hexagonal Al1 As1 H1 Na1 [P63mc] was studied in HSE06 hybrid DFT (remark: without LO-TO splitting), where its highest-frequency Γ mode without LO–TO splitting equals 1668 1/cm.

tetragonal Ca2 Cs1 Rb1 Sb2 [P4mm] was studied in DFT (PBEsol), where its isotropically averaged refractive index n(λ → ∞) equals 2.517.

Within r2SCAN+rVV10, hexagonal Al9 Pt2 Sr1 [P6/mmm] is found to have a V/N of 19.1 Å^3/atom.

tetragonal silver tetraiodocadmate [I-42m] ((100) in-plane biaxial strain of +2.4%) was studied in GFN1-xTB (tight binding) (remark: without LO-TO splitting), where its highest-frequency Γ mode without LO–TO splitting equals 154 1/cm.

trigonal ordered Hf0.75Zr0.25S2 [P-3m1] was studied in HSE06+D3(BJ), where its V/N equals 21.3 Å^3/atom.

tetragonal Co1 Pt1 Zn1 Zr1 [I-4m2] was studied in HSE06 hybrid DFT, where its longitudinal sound velocity vl (polycrystalline) equals 4.557 km/s, its vt (polycrystal) equals 2.242 km/s and its θD from elastic constants equals 299.4 K.

Experiment gives Cs3Bi2Cl9 (Pnma) a smallest direct gap of 4.42 eV (295 K, continuum onset). Within DD-r2SCANH, trigonal cesium nonachlorodibismuthate is found to have a calculated minimum direct band gap of 5.268 eV.

tetragonal Ba1 Pd1 Sr3 [I4mm] was studied in r2SCAN meta-GGA, where its D(E) averaged from about 0.2 eV below to about 0.2 eV above EF equals 0.664 states/eV per atom, its directionally averaged bare plasma frequency equals 1.692 eV, its ħω_p,ab equals 1.591 eV, its Drude plasma frequency for light polarized along c equals 1.877 eV, its orientation-averaged ρλ product equals 49.83 10⁻¹⁶ Ω m² and its resistivity–mean free path product in the basal plane equals 56.46 10⁻¹⁶ Ω m².

hexagonal C3 Ca3 Se1 [P-6m2] (-2.25% strain applied along the [0001] axis) was studied in WC, where its V/N equals 18.2 Å^3/atom.

Within HSE06 hybrid DFT, orthorhombic Al1 Bi3 Ga3 P1 [Pmm2] is found to have a lowest zone-center optical phonon frequency (negative if imaginary) of 34.31 1/cm.

Within r2SCAN+D3(BJ)-ATM, Ti3Nb3Pt2 [Pmm2] is found to have a D(E) averaged from about 0.2 eV below to about 0.2 eV above EF of 0.596 states/eV per atom.

Within r2SCAN meta-GGA, Cs3RbAu2AsP [Pm] (remark: doubtful) is found to have a mean clamped-ion dielectric constant of 6.210 and an isotropically averaged refractive index n(λ → ∞) of 2.492.